Computed values

KO4Cl (Pnma), (001) surface, 7.4 Å film
functional: PET-OMAD-S (machine-learned potential)
surface energy: 0.10 J/m²

CdCaS2O8 (Amm2), (010) face, film thickness 10.4 Å
functional: HSE06@PBE
ionization potential (IP): 8.91 eV

HfTi2CN2 (P3m1)
functional: PBE
density of electronic states g(E) within roughly 0.4 eV on either side of the Fermi level: 0.357 states/eV per atom

SiGe (I-4m2), In-for-Si substitution (next to 2 Ge and 2 Si), 1/15 substitution
functional: SCAN
theoretical largest gap near E_F: 0.589 eV
theoretical gap between the highest occupied and lowest unoccupied levels: 0.000 eV
measured: Si0.5Ge0.5 (alloy, amorphous): optical gap 1.45 eV (film, hydrogenated a-Si,Ge:H, about 50 at.% Ge, glow discharge, Tauc plot)

NiPdGeSi (Pmc2_1), (010) face, film thickness 18.2 Å
functional: PET-OMat-S (machine-learned potential)
surface energy: 1.28 J/m²

tetragonal LaVO4 (I41/amd), N substituting for O, 12.5% N
functional: LDA
total magnetization of the cell: 1 μB
largest local magnetic moment (spin contribution): 0.846 μB

hcp Ag (P63/mmc)
functional: r2SCAN
a: 2.901 Å
unit-cell edge length c: 4.767 Å
measured: a = 2.93, c = 4.79 Å (diffraction)

PdPtGeSi (P2_1/m), (010) face, film thickness 5.4 Å
functional: PBE
density of electronic states g(E) within roughly 0.2 eV on either side of the Fermi level: 0.466 states/eV per atom

PAsO4 (Pnma)
functional: PBE+D3(BJ)
volume: 12.8 Å³ per atom
measured: volume 12.71 Å³/atom (diffraction)

Ga5Pd (I4/mcm), neutral N interstitial, in the palladium-rich limit, using a cell of 24 atoms
functional: PBE
remark: doubtful: it includes the strain energy of another functional's geometry
defect formation enthalpy ΔH_f: 1.11 eV

TiMo (C2/m), (110) surface, 3.9 Å film
functional: PBE
remark: doubtful: it includes the strain energy of another functional's geometry
surface energy: 2.16 J/m²

Fe2CoPd (P4/mmm)
functional: SevenNet-0 (machine-learned potential)
volume: 12.7 Å³ per atom

Li5NCl2 (R-3m), (11-20) face, film thickness 5.4 Å
functional: HSE06
electron affinity χ: 1.37 eV

LaSeBr (Pnma), (010) face, film thickness 9.0 Å
functional: PBE
electron affinity χ: 4.25 eV

rutile-type palladium(II) fluoride, (100) face, film thickness 4.8 Å
functional: PBEsol
mean distance to the closest neighbouring atom: 2.100 Å
vertical distance between the film's topmost and bottommost nuclei: 4.287 Å
minimum nearest-neighbour distance: 2.084 Å

ZrTiO4 (zirconium titanate) (I4_1/amd)
functional: PBE
highest Γ-point phonon frequency of the simulation cell: 875.5 cm-1

NbTaLiNaO6 (R3), Co-for-Li substitution, 1/4 substitution
functional: r2SCAN
remark: doubtful
substitution energy E_sub: 3.58 eV

tetragonal BaFe2As2 (I4/mmm), neutral Ba vacancy, 25-atom cell
functional: PBE
remark: doubtful
mean radial displacement of the defect's first coordination shell (positive outward): -0.024 Å
maximum displacement of a host atom from its unrelaxed position: 0.165 Å

ZnMg5O6 (Cmmm), (010) face, film thickness 6.3 Å
functional: PBE+D3(BJ)
ionization potential (IP): 4.26 eV

fcc nickel
functional: LDA
magnetization M: 0.62 Bohr magnetons per atom
measured: saturation moment per atom 0.616 μB (near 0 K)

HfGeSiN4 (Cc)
functional: PBEsol
⟨ε_∞⟩: 6.680
directionally averaged long-wavelength refractive index: 2.585

willemite-II silicon nitride (I-43d), neutral H interstitial, in the nitrogen-rich limit, using a cell of 28 atoms
functional: PBE
defect formation enthalpy ΔH_f: 3.20 eV

Tl3Hf4 (P6/mmm)
functional: PBEsol
theoretical band gap: 0.00 eV

Ni2LaP2 (I4/mmm)
functional: PBE
density of electronic states g(E) within roughly 0.4 eV on either side of the Fermi level: 0.460 states/eV per atom